First-principles data

rhombohedral NiPd [No. 166] was studied in PET-OMat-S (machine-learned potential), where its formation energy equals 0.05 eV/atom.
Within PBE+D4, trigonal AlBiS₃ [No. 156] is found to have a formation energy of -0.73 eV/atom.
Within PBE+D3, a nanosheet of rhombohedral Br₆SnZn [No. 146] (1 layer) is found to have a formation energy of -0.86 eV/atom.
Within rev-vdW-DF2, a nanosheet of monoclinic AlN₂P [No. 12] (1 layer) is found to have a formation energy of -0.60 eV/atom.
Within r2SCAN+rVV10, orthorhombic Hf₂ReSe₈W [No. 25] (remark: doubtful: it includes the strain energy of another functional's geometry) is found to have a formation energy of -0.85 eV/atom.
Within r2SCAN, monoclinic ordered Si₂Sn₀.₅Ge₀.₅C [No. 6] is found to have a formation energy of 0.31 eV/atom.
A nanosheet of monoclinic S₈SnTi₂Zr [No. 3] (1 layer) was studied in rev-vdW-DF2, where its formation energy equals -1.16 eV/atom.
Within PBE+D3, rhombohedral ordered In₀.₅Ga₀.₅AlO₃ [No. 146] (remark: doubtful: it includes the strain energy of another functional's geometry) is found to have a formation energy of -2.33 eV/atom.
MnFe4B2Si [I4/mcm] was studied in PET-OMat-S (machine-learned potential), where its formation energy equals -0.38 eV/atom.
wurtzite GaN [P63mc] was studied in PET-OMAD-S (machine-learned potential), where its formation energy equals -0.61 eV/atom. Experimentally, it has a formation enthalpy of -160 kJ/mol (298 K, thermochemical tables).
Within MACE-MPA-0 (machine-learned potential), BaLaGaO4 [P212121] is found to have a formation energy of -2.87 eV/atom.
A nanosheet of Bi₂OS₂ was studied in PBEsol, where its formation energy equals -0.58 eV/atom.
Within PBE, monoclinic Ge₂NiPt [No. 11] (remark: doubtful: it includes the strain energy of another functional's geometry) is found to have a formation energy of -0.37 eV/atom.
Within PET-MAD-S 1.6 (machine-learned potential), a sheet of WMo3Se2Te6 [Pm] (1 layer) (remark: doubtful: it includes the strain energy of another functional's geometry) is found to have a formation energy of -0.31 eV/atom.
Within PET-OMat-S (machine-learned potential), PbLi2Sn [Fm-3m] is found to have a formation energy of -0.32 eV/atom.
Within SevenNet-l3i5 (machine-learned potential), orthorhombic CoCuRu₂ [No. 47] is found to have a formation energy of 0.29 eV/atom.
Within LDA, CsRbPdBr6 [F-43m] (remark: doubtful: it includes the strain energy of another functional's geometry) is found to have a formation energy of -1.39 eV/atom.
Pb2LaNbS6 [Pmm2] was studied in PBEsol, where its formation energy equals -0.89 eV/atom.
A nanosheet of gamma-indium monoselenide [No. 160] (1 layer) was studied in PBE+D3 (remark: doubtful: it includes the strain energy of another functional's geometry), where its formation energy equals -0.48 eV/atom.
FeIn2O4 [Fd-3m] was studied in PBEsol, where its formation energy equals -1.36 eV/atom.
A nanosheet of trigonal iron(III) chloride [No. 149] (1 layer) was studied in MACE-MPA-0 (machine-learned potential) (remark: doubtful: it includes the strain energy of another functional's geometry), where its formation energy equals -0.84 eV/atom.
Hf4SnGeSi2O16 [P-4m2] was studied in r2SCAN (remark: doubtful: it includes the strain energy of another functional's geometry), where its formation energy equals -3.12 eV/atom.
Within SCAN, cubic ordered Cs₀.₇₅Rb₀.₂₅H [No. 221] (remark: doubtful: it includes the strain energy of another functional's geometry) is found to have a formation energy of -0.25 eV/atom.
hexagonal ordered In₀.₅Ga₀.₅Se [No. 186] was studied in optB88-vdW (remark: doubtful: it includes the strain energy of another functional's geometry), where its formation energy equals -0.51 eV/atom.
Within PBEsol, tetragonal Te₄Zr₅ [No. 87] is found to have a formation energy of -0.91 eV/atom.
Within PBE, monoclinic As₃B₅GaSb₃ [No. 8] is found to have a formation energy of 0.28 eV/atom.
Within PBE, trigonal AsGaInN [No. 156] is found to have a formation energy of 0.22 eV/atom.
orthorhombic NbPSe [No. 71] was studied in r2SCAN, where its formation energy equals -0.83 eV/atom.
monoclinic Ge₃Ir₂Pd₃Pt [No. 6] was studied in vdW-DF-C09, where its formation energy equals -0.30 eV/atom.
1T-titanium diselenide was studied in PBE+D3(BJ), where its formation energy equals -1.12 eV/atom.
Within PBEsol, trigonal AlIn₄N₆Sc [No. 156] (remark: doubtful) is found to have a formation energy of -0.47 eV/atom.
Within PBE, tetragonal AgNaSc₂Se₄ [No. 123] is found to have a formation energy of -1.16 eV/atom.